Computed values

Compound & Symmetry & Case & Functional & Remark & Result & experimental value \\
\hline
MgMnF$_4$ & Cmmm, no. 65 & - & RPBE & - & maximum atom-resolved spin moment 4.670 Bohr magnetons & - \\
Nb$_3$As & Pm$\bar{3}$n, no. 223 & +1.12% shear strain between [001] and [110] & r²SCAN & doubtful & density of electronic states g(E) within roughly 0.2 eV on either side of the Fermi level 0.409 states/eV per atom & - \\
MgZnSe$_2$ & P4/mmm, no. 123 & +6.75% shear strain between [110] and [001] & PBEsol & doubtful & density of electronic states g(E) within roughly 0.2 eV on either side of the Fermi level 0.108 states/eV per atom & - \\
TiTaO$_4$ & I$\bar{4}$m2, no. 119 & +3% uniaxial strain along [100] & PBE & - & c lattice constant 9.588 Å; mass per unit volume 6.462 g/cm3; average nearest-neighbor distance ⟨d$_{NN}$⟩ 1.991 Å; minimum first-shell distance around O 1.976 Å; longest O bond length in the first coordination shell 2.143 Å; mean strain normal to the load axis -2.174 % & - \\
SnS2 & I-42d & - & LDA & - & atomic volume 25.1 Å3/atom & - \\
MnPtSb & F-43m & - & PBEsol & - & density of electronic states g(E) within roughly 0.2 eV on either side of the Fermi level 0.315 states/eV per atom; ⟨v$_F$⟩ 6.863 10⁵ m/s; near-E$_F$ spin polarization 65.15 %; maximum atom-resolved spin moment 3.842 Bohr magnetons & ordered moment = 4.02 μB (for Mn, XMCD sum rules) \\
Cd$_3$SeTe$_2$ & P3m1, no. 156 & - & PET-MAD-S 1.6 (machine-learned potential) & - & E$_{form}$ -0.63 eV/atom & - \\
RuIr$_3$Ni$_2$ & P3m1, no. 156 & - & PBE & - & atomic volume 13.4 Å3/atom & - \\
InAl$_5$ & C2/m, no. 12 & +3% uniaxial strain along [001] & SevenNet-l3i5 (machine-learned potential) & - & atomic volume 18.5 Å3/atom & - \\
ScGaMgO$_4$ & R3m, no. 160 & - & PET-MAD-S 1.6 (machine-learned potential) & - & atomic volume 11.2 Å3/atom & - \\
3R-tungsten disulfide & R3m, no. 160 & at 0.5 GPa & PET-OMAD-S+D3(BJ) (machine-learned potential) & - & wavenumber of the lowest-lying optical phonon at the Brillouin zone centre (negative if imaginary) 291.6 1/cm & - \\
V3ReS4Se4 & P-6m2 & - & r2SCAN+rVV10 & doubtful: it includes the strain energy of another functional's geometry & E$_{form}$ -0.79 eV/atom & - \\
CsAu$_3$PCl & P3m1, no. 156 & - & r2SCAN+D3(BJ) & doubtful: it relaxed to a cell whose proportions differ from the given one's by over 8% & E$_{form}$ -0.42 eV/atom & - \\
TiSi$_2$ (titanium disilicide) & I4/mmm, no. 139 & on the lattice of TiAl2 & LDA & - & density of electronic states g(E) within roughly 0.2 eV on either side of the Fermi level 1.053 states/eV per atom; ⟨v$_F$⟩ 3.396 10⁵ m/s & - \\
LiAgCO$_3$ & P1, no. 1 & P1 order with 67% unlike pairs & MACE-MPA-0 (machine-learned potential) & doubtful: it relaxed to a cell whose proportions differ from the given one's by over 8% & Θ$_D$ (elastic) 252.6 K & - \\
spinel cadmium stannate & - & - & PBEsol & - & E$_{form}$ -1.27 eV/atom & - \\
InGaPAs & R3m & - & PBE & - & unit-cell parameter a 4.141 Å; c lattice constant 20.28 Å; mass per unit volume 4.805 g/cm3; average nearest-neighbor distance ⟨d$_{NN}$⟩ 2.460 Å; minimum first-shell distance around Ga 2.382 Å; longest Ga bond length in the first coordination shell 2.523 Å & - \\
InAlPAs & Pmm2, no. 25 & +2.4% biaxial strain in the (001) plane & r²SCAN & - & calculated E$_g$^dir 1.298 eV & - \\
CuO (cupric oxide) & P4/nmm, no. 129 & - & PBEsol & - & density of electronic states g(E) within roughly 0.2 eV on either side of the Fermi level 0.507 states/eV per atom; ⟨v$_F$⟩ 4.724 10⁵ m/s & - \\
BiTe (bismuth monotelluride) & R$\bar{3}$m, no. 166 & +1.5% biaxial strain in the (0001) plane & PET-MAD-S 1.6 (machine-learned potential) & doubtful: it relaxed to a cell whose proportions differ from the given one's by over 8% & atomic volume 33.6 Å3/atom & unstrained BiTe (P-3m1): volume = 33.94 Å³/atom (diffraction) \\
V$_6$AlSb & Pm$\bar{3}$, no. 200 & - & PBE & - & atomic volume 14.6 Å3/atom & - \\
Nb2TaRu3 & P4/mmm & - & PBE & - & mass per unit volume 11.58 g/cm3; average nearest-neighbor distance ⟨d$_{NN}$⟩ 2.726 Å; unit-cell parameter a 3.060 Å; c lattice constant 10.26 Å; average of the 8 shortest interatomic distances from the Nb site 2.791 Å & - \\
TaTi2W4Al & P4/mmm & - & MACE-MPA-0 (machine-learned potential) & - & atomic volume 16.0 Å3/atom & - \\
Ga$_2$AsSb & R3m, no. 160 & - & SevenNet-l3i5 (machine-learned potential) & - & E$_{form}$ -0.22 eV/atom & - \\